First-principles data

At the PET-MAD-S 1.6 (machine-learned potential) level, K2TaNbO6 (P4mm, no. 99) (+1.5% [100] uniaxial strain) shows a cell volume per atom of 13.0 A^3/atom.
According to DFT-PBE, Pb2SSe (R-3m) has a cell volume per atom of 28.5 A^3/atom.
At the rev-vdW-DF2 level, In3AlN2Sb2 (Cmm2) (at 3 GPa) shows a cell volume per atom of 22.0 A^3/atom.
According to MACE-MPA-0 (machine-learned potential), B2 HfRu (Pm-3m, no. 221) has a cell volume per atom of 17.1 A^3/atom. As measured, it has a volume of 16.90 Å³/atom (diffraction).
At the Buckingham (force field) level, TiO2(B) (+1.2% isotropic strain within the (010) plane) shows a cell volume per atom of 12.1 A^3/atom. In the lab, unstrained TiO2 (P42/mnm) shows a volume of 10.39 Å³/atom (diffraction).
At the DFT-PBE level, TaGe (I-4m2, no. 119) shows a cell volume per atom of 18.2 A^3/atom.
According to rev-vdW-DF2, ZnSnO3 (R3m) (+1.2% biaxial strain in the (0001) plane) has a cell volume per atom of 12.2 A^3/atom.
According to DFT-r2SCAN, AgAu2Sb (R-3m, no. 166) (at p = 4.5 GPa) has a cell volume per atom of 19.1 A^3/atom.
At the DFT-PBE level, Na7LiB4O10 (P1) shows a cell volume per atom of 11.6 A^3/atom.
At the DFT-PBE level, ordered Mg0.5Zn0.5O (R-3m, no. 166) (-1.5% isotropic strain within the (0001) plane) shows a cell volume per atom of 9.7 A^3/atom.
At the PET-OMat-S (machine-learned potential) level, PtCoSi (F-43m, no. 216) shows a cell volume per atom of 14.0 A^3/atom.
At the DFT-PBEsol level, NbAsP (Cm, no. 8) (-1.5% [010] uniaxial strain) shows a cell volume per atom of 16.5 A^3/atom.